DFT results

DFT-r2SCAN run on cubic NiGeAs [F-43m, #216] finished: average volume per atom = 16 Å^3/atom
DFT-r2SCAN run on rhombohedral TiMo [R-3m, #166], at 3 GPa finished: density of states N(E) averaged over approximately E_F ± 0.2 eV = 1.121 states/eV per atom, average Fermi velocity = 4.356 10⁵ m/s
DFT-PBEsol run on orthorhombic La2ScTa [Pmm2, #25] finished: density of states N(E) averaged over approximately E_F ± 0.2 eV = 1.321 states/eV per atom, average Fermi velocity = 2.431 10⁵ m/s
DFT-r2SCAN run on rhombohedral RhPt [R-3m, #166] finished: average volume per atom = 15 Å^3/atom
SevenNet-0 (machine-learned potential) run on rhombohedral Y3LuO6 [R3, #146], +3.6% equibiaxial strain in (0001) finished: average volume per atom = 15 Å^3/atom
DFT-PBE run on PbFCl-type PrOCl [P4/nmm, #129] finished: a-axis length = 4.048 Å, c-axis lattice parameter = 6.903 Å, mass per unit volume = 5.648 g/cm^3, average nearest-neighbor distance = 2.619 Å; vs observed: a = 4.051, c = 6.802 Å (PbFCl type, 298 K)
DFT-PBEsol run on monoclinic ordered Sc0.375Al0.625N [Cm, #8] (remark: doubtful) finished: conduction-band effective mass = 0.37 mₑ
rev-vdW-DF2 run on GeZnSSe [P-6m2] finished: mass per unit volume = 3.837 g/cm^3, average nearest-neighbor distance = 2.434 Å, a-axis length = 3.891 Å, c-axis lattice parameter = 16.44 Å, ⟨d_NN⟩ (Ge site, 3-fold coordination) = 2.541 Å
DFT-PBEsol run on orthorhombic MgCdZn2O4 [Amm2, #38], uniaxially strained by +0.8% along [010] finished: average volume per atom = 14 Å^3/atom
HSE06@PBE run on SnGe5Si10 [P1] finished: theoretical bandgap = 1.0 eV
PBE+D3(BJ) run on trigonal In3GaSe2S2 [P3m1, #156], +4.5% equibiaxial strain in (0001) finished: a-axis length = 4.058 Å, c-axis lattice parameter = 15.58 Å, mass per unit volume = 4.755 g/cm^3, average nearest-neighbor distance = 2.597 Å, minimum distance from S to its nearest neighbors = 2.492 Å, maximum first-shell S–neighbour separation r_max = 2.574 Å
HSE06@PBE run on monoclinic ordered Ge1.5Si1.5N4 [C2, #5], +2.25% equibiaxial strain in (010) finished: theoretical bandgap = 3.8 eV
DFT-PBEsol run on orthorhombic InSb [Immm, #71] finished: density of states N(E) averaged over approximately E_F ± 0.2 eV = 0.394 states/eV per atom, average Fermi velocity = 12.40 10⁵ m/s
DFT-PBE run on hexagonal TcN [P63/mmc, #194] finished: bulk elastic modulus = 350 GPa
DFT-PBEsol run on rhombohedral ZnGeN2 [R3m, #160] (remark: without LO-TO splitting) finished: ω_max(Γ) = 766 1/cm; vs observed: ZnGeN2 (Pna21): highest zone-centre phonon = 785.9 cm⁻¹ (single crystal, polarized micro-Raman)
PBE+D3(BJ) run on monoclinic TaPt4S10 [C2/m, #12], -3% equibiaxial strain in (100) finished: a-axis length = 21.48 Å, lattice parameter b = 3.434 Å, c-axis lattice parameter = 7.686 Å, mass per unit volume = 8.042 g/cm^3, average nearest-neighbor distance = 2.388 Å, minimum distance from S to its nearest neighbors = 2.369 Å
DFT-PBE run on MgZn2O3 [I-4m2], -0.5% biaxial strain in the (100) plane finished: theoretical min. direct gap = 1.500 eV; vs observed: MgZn2O3 (alloy, P63mc): band gap = 3.99 eV (film, optical transmission)
DFT-PBEsol run on cubic Li2CuSb [Fm-3m, #225] finished: average volume per atom = 15 Å^3/atom
HSE06@PBE run on tetragonal ordered W0.75Mo0.25O3 [I4mm, #107], uniaxially strained by -0.8% along [001] finished: theoretical bandgap = 2.0 eV
WC run on hexagonal WO3 [P6/mmm, #191] finished: average volume per atom = 15 Å^3/atom; vs observed: volume = 14.99 Å³/atom (diffraction)
DFT-PBEsol run on trigonal MnFe2Ni9 [P-3m1, #164] finished: a-axis length = 4.943 Å, c-axis lattice parameter = 6.057 Å, mass per unit volume = 9.003 g/cm^3, average nearest-neighbor distance = 2.462 Å, minimum distance from Ni to its nearest neighbors = 2.458 Å, maximum first-shell Ni–neighbour separation r_max = 2.486 Å
SevenNet-0 (machine-learned potential) run on Si2GeO6 [C222], -0.8% biaxial strain in the (001) plane finished: average volume per atom = 15 Å^3/atom
DFT-PBE run on tetragonal Mo2CoNi [P4/mmm, #123] (remark: doubtful) finished: density of states N(E) averaged over approximately E_F ± 0.2 eV = 1.448 states/eV per atom, average Fermi velocity = 2.581 10⁵ m/s
DFT-PBE run on trigonal LaLuY2O6 [P3m1, #156] finished: average volume per atom = 14 Å^3/atom
DFT-PBEsol run on rhombohedral Mg2Ge2N3Cl3 [R3, #146], +2.4% equibiaxial strain in (10-10) finished: c-axis lattice parameter = 17.68 Å, mass per unit volume = 3.623 g/cm^3, average nearest-neighbor distance = 2.112 Å, minimum distance from Mg to its nearest neighbors = 2.124 Å, maximum first-shell Mg–neighbour separation r_max = 2.631 Å, strain perpendicular to the (10-10) plane = -1.131 %
DFT-r2SCAN run on trigonal PbSi5Ge6 [P3m1, #156], uniaxially strained by -1.5% along [0001] finished: average volume per atom = 23 Å^3/atom
HSE06@PBE run on monoclinic ordered Sn0.25Ge0.75Se [Pm, #6] finished: theoretical min. direct gap = 1.328 eV
PBE+D3 run on orthorhombic SnSi3C2Ge2 [Pmm2, #25], -2.4% equibiaxial strain in (100) finished: density of states N(E) averaged over approximately E_F ± 0.2 eV = 0.220 states/eV per atom
MACE-MPA-0 (machine-learned potential) run on tetragonal BaSrNb2O6 [P4/mmm, #123] finished: lowest q = 0 optical phonon frequency ν_opt (minus sign if imaginary) = 46.94 1/cm
DFT-r2SCAN run on B2 TiRu (remark: without LO-TO splitting) finished: ω_max(Γ) = 228 1/cm
DFT-r2SCAN run on orthorhombic InI [Cmcm, #63], at 3 GPa finished: temperature of fusion (T_fus) = 780.3 K; vs observed: InI (Cmcm) at ambient pressure: melting point = 637.5 K (CRC Handbook value)
DFT-r2SCAN run on CsCl-type RuSi, +3% biaxial strain parallel to (110), zero out-of-plane strain finished: density of states N(E) averaged over approximately E_F ± 0.2 eV = 0.122 states/eV per atom, strain-induced change in total energy = 39.53 meV/atom, mean in-plane normal stress in the tension-positive convention = 15.96 GPa